First-principles data

Pd2HfGa [Fm-3m] / BEEF-vdW / magnetic moment: 0.00 μB/atom
cubic Co₂MnSn [Fm3̄m] / vdW-DF2 / magnetic moment: 1.26 μB/atom [measured: saturation moment per atom 1.258 μB (5 K, SQUID magnetometry)]
rhombohedral NaYbS₂ [R3̄m] / r2SCANh (remark: in its own antiferromagnetic order) / magnetic moment: 0.00 μB/atom [measured: saturation moment per atom 0.4 μB (in a saturating field, in the basal plane, high-field magnetization)]
LaV2Al20 [Fd-3m] / PBEsol / magnetic moment: 0.00 μB/atom
rhombohedral Cr₂(SO₄)₃ [R3̄] / HSE06+D3 (remark: D3 may have made this false; in its own antiferromagnetic order) / magnetic moment: 0.00 μB/atom
bcc Cs / rev-vdW-DF2 / magnetic moment: 0.00 μB/atom
rock-salt NbC [Fm-3m] / r2SCANh / magnetic moment: 0.00 μB/atom
almandine garnet Fe₃Al₂Si₃O₁₂ / HSEsol / magnetic moment: 0.20 μB/atom
filled skutterudite CaFe₄Sb₁₂ / r2SCAN+rVV10 (remark: in its own antiferromagnetic order) / magnetic moment: 0.00 μB/atom
CsCl-type HfRh / vdW-DF3-opt2 / magnetic moment: 0.00 μB/atom
monoclinic K₃GdF₆ [P2₁/c] / r2SCANh / magnetic moment: 0.70 μB/atom
monoclinic Ca₄GdO(BO₃)₃ [Cm] / PBEsol (remark: in its own antiferromagnetic order) / magnetic moment: 0.00 μB/atom
hexagonal Pt₂B [P6₃/mmc] / B3LYP / magnetic moment: 0.00 μB/atom
L12 TaRh₃ / rev-vdW-DF2 / magnetic moment: 0.00 μB/atom
anti-CdCl2-type Y₂C / BEEF-vdW / magnetic moment: 0.15 μB/atom
Cr5Si3 [I4/mcm] / PBE / magnetic moment: 0.00 μB/atom
Cr2O3 [R-3c] / LDA (remark: in its own antiferromagnetic order) / magnetic moment: 0.00 μB/atom
alpha-VIr / r2SCAN+D3 / magnetic moment: 0.00 μB/atom
rock-salt YbP / r2SCAN / magnetic moment: 0.33 μB/atom
C15 ZrV₂ [Fd3̄m] / optB86b-vdW / magnetic moment: 0.00 μB/atom
tetragonal Fe₂Ge₃ [P4̄c2] / PBE0 / magnetic moment: 0.00 μB/atom
LuNi2B2C [I4/mmm] / PBE0 / magnetic moment: 0.00 μB/atom
spinel ZnCr₂S₄ / BLYP (remark: in its own antiferromagnetic order) / magnetic moment: 0.00 μB/atom [measured: saturation moment per atom 0.8571 μB (single crystal, in a saturating field, 1.5 K, pulsed-field magnetisation)]
cubic Cu₂MnIn [Fm3̄m] / HSE06 / magnetic moment: 1.12 μB/atom [measured: saturation moment per atom 1 μB]